Computed values

DD-r2SCANH run on Mg4HfGeO8 [F-43m] finished: theoretical lowest direct bandgap = 6.849 eV
hybrid DFT (HSE06) run on PbS (lead sulfide) [P4/nmm] finished: theoretical lowest direct bandgap = 1.406 eV; vs experimental value: PbS (rocksalt, Fm-3m): smallest direct gap = 0.41 eV (300 K, direct)
hybrid DFT (HSE06) run on Hg2GeTe4 [I-4] finished: theoretical lowest direct bandgap = 0.842 eV; vs experimental value: band gap = 0.4 eV (polycrystal, Goldsmid-Sharp estimate from the measured Seebeck maximum)
HSE06+D3 run on HfPtS4 [P-3m1] finished: theoretical lowest direct bandgap = 2.213 eV
optB88-vdW run on orthorhombic cadmium stannate, [001] axis strained uniaxially by +2.25% finished: theoretical lowest direct bandgap = 0.619 eV
r2SCAN+D3(BJ) run on Mg3ZnO4 [P-6m2], [11-20] axis strained uniaxially by +1% finished: theoretical lowest direct bandgap = 3.286 eV
r2SCAN+rVV10 run on montroydite (mercuric oxide) finished: theoretical lowest direct bandgap = 1.797 eV
rSCAN run on K2CdSiSe4 [I-42m], using the Ag2CdSiSe4 cell parameters finished: theoretical lowest direct bandgap = 2.038 eV
MVS run on Sn2O3 (tin sesquioxide) [R-3], (0001) plane strained biaxially by +1.2% finished: theoretical lowest direct bandgap = 2.781 eV
hybrid DFT (HSE06) run on Ba4SeTe3 [Cmmm] finished: theoretical lowest direct bandgap = 2.388 eV
ωB97X run on Al4AsSb3 [Pmm2], using the Ga4AsSb3 cell parameters finished: theoretical lowest direct bandgap = 5.718 eV
hybrid DFT (HSE06) run on YAgSe2 [P-3m1] finished: theoretical lowest direct bandgap = 2.186 eV
GLLB-SC run on CsCu2RhCl6 [R-3], P = 6 GPa finished: theoretical lowest direct bandgap = 2.220 eV
hybrid DFT (HSE06) run on Cd4SSe3 [R3m], (0001) plane strained biaxially by -1% finished: theoretical lowest direct bandgap = 1.515 eV, strain energy = 1.603 meV atom⁻¹, mean in-plane stress (negative in compression) = -0.920 GPa
GLLB-SC run on zinc-blende BP [F-43m], -2.4% uniaxial strain along [001] finished: theoretical lowest direct bandgap = 3.650 eV; vs experimental value: BP (F-43m): smallest direct gap = 4.25 eV (film, photo- and electroreflectance)
mTASK run on AgLiHgSiS4 [I-4] finished: theoretical lowest direct bandgap = 2.216 eV